## HgZnCl4, sheet
HSE03 results
valence band maximum below the vacuum level: 8.22 eV

## GaN, (110) film, about 11 Å thick
MS2 results
valence band maximum below the vacuum level: 5.91 eV

## scandium orthoaluminate [C2/m, No. 12], (001) face, 5.8 Å film
DFT-PBE results
valence band maximum below the vacuum level: 6.50 eV

## WSeTe [P63mc], sheet, 3 layers
DFT (LDA) results
remark: doubtful
valence band maximum below the vacuum level: 5.55 eV

## CaGaGeH [P3m1], (11-20) surface, 8.3 Å film
DFT-r2SCAN results
valence band maximum below the vacuum level: 4.29 eV

## ordered TaAs0.5P0.5, (11-20) film, about 10 Å thick, with Sb for the outermost As
vdW-DF-cx results
valence band maximum below the vacuum level: 4.38 eV

## stishovite (SiO2) [P42/mnm], (110) surface, 12.0 Å film
DFT-PBE results
valence band maximum below the vacuum level: 7.97 eV
lab value: SiO2 (amorphous): ionisation energy 9.4 eV

## GeBi2Te4 [R3m, No. 160], sheet, 1 layer
DFT (LDA) results
remark: doubtful
valence band maximum below the vacuum level: 5.53 eV

## ordered Si0.5Sn0.5 [Imm2, No. 44], (010) face, 6.3 Å film, hydrogen-capped
PBE+D3 results
valence band maximum below the vacuum level: 4.12 eV

## SnZrS4 [P2/m, No. 10], sheet, 1 layer
PBE+D3(BJ) results
valence band maximum below the vacuum level: 6.54 eV

## ordered Cd0.5Hg0.5Se0.5Te0.5 [P3m1, No. 156], (11-20) face, 11.4 Å film
PBEsol+D3(BJ) results
valence band maximum below the vacuum level: 5.21 eV

## marcasite-type osmium diphosphide [Pnnm, No. 58], (010) face, 14.7 Å film
DFT-PBEsol results
valence band maximum below the vacuum level: 5.44 eV

## ordered ZnS0.25Se0.25Te0.5 [Cm, No. 8], (010) face, 8.3 Å film
DFT-PBE results
valence band maximum below the vacuum level: 5.51 eV

## β-caesium chloride, (110) face, 7.5 Å film
WC results
valence band maximum below the vacuum level: 5.02 eV
lab value: CsCl (Pm-3m): ionisation energy 7.71 eV (photoelectric threshold)

## A-lanthanum sesquioxide, (0001) face, 12.4 Å film
r²SCAN+rVV10 results
valence band maximum below the vacuum level: 5.83 eV

## Ta2O5 [Cmmm], (110) surface, 7.4 Å film
DFT-PBE results
valence band maximum below the vacuum level: 6.61 eV

## MgZnO2, (11-20) film, about 8 Å thick ({110} on the underlying cubic axes), with Sn for the outermost Zn
DFT-PBEsol results
valence band maximum below the vacuum level: 5.12 eV

## zinc monoselenide, (110) face, 7.9 Å film
revPBE results
valence band maximum below the vacuum level: 5.51 eV
lab value: ionisation energy 6.82 eV ((110) face)

## zirconium(IV) oxide [Pca21, No. 29], (100) face, 8.0 Å film
revPBE results
valence band maximum below the vacuum level: 6.74 eV

## Al2InP2As [Imm2, No. 44], (100) face, 8.0 Å film
HSE06@PBE results
valence band maximum below the vacuum level: 5.87 eV

## HfGeTe4 [Cmc21, No. 36], (110) face, 7.7 Å film
DFT-PBE results
valence band maximum below the vacuum level: 4.72 eV

## Cd2SrPSb [P3m1, No. 156], (11-20) face, 4.5 Å film
vdW-DF-cx results
valence band maximum below the vacuum level: 4.34 eV

## In5NP3As [Imm2, No. 44], (010) face, 8.2 Å film
DFT (LDA) results
valence band maximum below the vacuum level: 5.08 eV

## ordered Ge0.5Si0.5O2 [Cmmm, No. 65], (100) face, 6.1 Å film
r²SCAN+D3(BJ)-ATM results
valence band maximum below the vacuum level: 8.59 eV